Computed values

Crystal  Space group  Method  Volume per atom [Å³ per atom]  experiment
rhombohedral K$_{2}$Sn$_{2}$O$_{3}$  R32  DFT (PBEsol)  21.1  K2Sn2O3 (R-3m): volume 21.28 Å³/atom (diffraction)
rhombohedral Ca$_{4}$SiO$_{6}$  R$\bar{3}$c  DFT (r2SCAN)  11.9  -
tetragonal RbFeSe$_{2}$  I$\bar{4}$m2  r2SCAN+rVV10  26.7  -
trigonal BaGeTeO$_{6}$  P312  DFT (r2SCAN)  14.7  -
Cr3Zn2C  P4132  DFT (r2SCAN)  12.1  -
rhombohedral NaCaF$_{3}$  R3c  r2SCAN+rVV10  14.3  -
Sr3Al2O6  I4/mmm  DFT (r2SCAN)  12.9  -
KTaCl6  R-3  r2SCAN+rVV10  28.4  -
rhombohedral Li$_{3}$Pt$_{2}$F  R$\bar{3}$m  r2SCAN+rVV10  11.6  -
Zn2ScSbO6  R3  DFT (r2SCAN)  11.1  -
V2In7C  R-3m  DFT (r2SCAN)  20.8  -
Zn2TeS  I-42d  DFT (r2SCAN)  23.7  -
tetragonal Ba$_{3}$Sc$_{2}$O$_{5}$S  P4/mmm  DFT (r2SCAN)  17.9  -
orthorhombic K$_{3}$BaMgSn  Cmcm  DFT (r2SCAN)  55.8  -
trigonal Zr$_{2}$CCl$_{2}$  P$\bar{3}$m1  r2SCAN+rVV10  18.3  -
tetragonal TiPt$_{8}$  I4/mmm  DFT (r2SCAN)  15.2  volume 14.96 Å³/atom (diffraction)
Pd2Cd2In  P4/mbm  DFT (r2SCAN)  19.0  -
monoclinic GeTaN$_{3}$  Cc  DFT (r2SCAN)  16.2  -
rhombohedral LaBN$_{2}$  R$\bar{3}$m  DFT (r2SCAN)  16.8  LaBN2 (P-1): volume 12.64 Å³/atom (diffraction)
tetragonal BaZnF$_{4}$ (barium zinc fluoride)  I4$_{1}$/a  DFT (r2SCAN)  16.6  BaZnF4 (Cmc21): volume 14.85 Å³/atom (295 K, diffraction)
monoclinic Gd$_{2}$Mo$_{2}$C$_{2}$N  C2/m  DFT (r2SCAN)  14.8  -
orthorhombic LiCuCO$_{3}$  Cmcm  r2SCAN+rVV10  10.8  -
orthorhombic La$_{2}$MgCu$_{2}$  Cmmm  DFT (r2SCAN)  24.9  La2MgCu2 (P4/mbm): volume 24.86 Å³/atom (diffraction)
cubic NiSiSe  P2$_{1}$3  DFT (r2SCAN)  15.4  -